First-principles data

marcasite-type ruthenium diantimonide, (010) slab, 16.7 Å film by HSEsol (remark: doubtful: the step to a band edge, which was taken from another method's bands, may not hold here) → electron affinity 4.79 eV
CdSbS2Cl [Pnma], (001) slab, 12.8 Å film by DFT (LDA) → electron affinity 4.74 eV
zinc-blende SiGe, (110) slab, 9.8 Å film, hydrogen-capped by DFT-PBE → electron affinity 3.43 eV
chalcopyrite copper gallium diselenide, (110) slab, 5.9 Å film by DFT-PBEsol → electron affinity 4.74 eV; vs experimental value: CuGaSe2 (I-42d): electron affinity = 4 eV
thallium gallium telluride [I4/mcm], (100) slab, 4.2 Å film by DFT-PBEsol → electron affinity 4.36 eV
AlInCu2O4 [P-3m1], (11-20) slab, 4.7 Å film by DFT-PBE → electron affinity 4.24 eV
β-Si3N4 [P63/m], (0001) surface, 5.8 Å film by DFT (LDA) → electron affinity 4.10 eV; vs experimental value: Si3N4 (amorphous): electron affinity = 2.1 eV
Cd3HgS2Se2 [Cm], (010) surface, 10.8 Å film by DFT-PBE → electron affinity 4.52 eV
SrMg2N2 [P-3m1], (11-20) surface, 3.6 Å film by DFT-PBEsol → electron affinity 1.96 eV
Pb2SeTe [R-3m], (11-20) surface, 8.9 Å film by DFT-PBEsol → electron affinity 3.88 eV
BiSb3Se3Te3, neutral selenium-on-tellurium antisite (site 3 of 3) in a sheet, 20-atom cell by r2SCAN+D4 (remark: doubtful) → electron affinity 4.47 eV
Bi2Sb2SeTe5, 2D form by PW91 (remark: doubtful) → electron affinity 4.28 eV
Sc3Y2N5 [I4/mmm], (110) slab, 4.7 Å film by DFT-r2SCAN → electron affinity 2.23 eV
germanium telluride, (11-20) slab, about 13 Å thick by SCAN → electron affinity 4.21 eV
ZnMgO2 [P-6m2], (11-20) slab, 3.5 Å film by DFT-PBE → electron affinity 3.37 eV
copper antimony disulfide [Pnma], (100) slab, 9.0 Å film by PBE+D3(BJ) → electron affinity 4.71 eV; vs experimental value: CuSbS2 (Pnma): electron affinity = 3.43 eV (XPS)
InScN2, (110) slab, about 9 Å thick ({100} on the underlying cubic axes) by DFT (LDA) → electron affinity 4.08 eV
B1 lead telluride, (001) slab, 9.8 Å film by RPBE → electron affinity 3.54 eV; vs experimental value: PbTe (Fm-3m): electron affinity = 4.6 eV (photoemission)
GaInCu2O4 [P-3m1], (10-10) slab, 10.9 Å film by DFT-PBEsol → electron affinity 4.68 eV
rutile magnesium fluoride [P42/mnm], (001) slab, 7.7 Å film by DFT-PBE → electron affinity 1.90 eV
Hg2SSe [P3m1], (11-20) slab, 4.3 Å film by DFT-PBEsol → electron affinity 4.08 eV
hexagonal-diamond Ge [P63/mmc], (11-20) surface, 4.0 Å film, hydrogen-capped by PBEsol+D3(BJ) → electron affinity 2.39 eV
CsRbSiBrI5 [Imm2], (010) surface, 4.0 Å film by MS2 → electron affinity 4.22 eV
CdZnTe2 [P3m1], (11-20) surface, 4.5 Å film by PBE+D3(BJ) → electron affinity 2.82 eV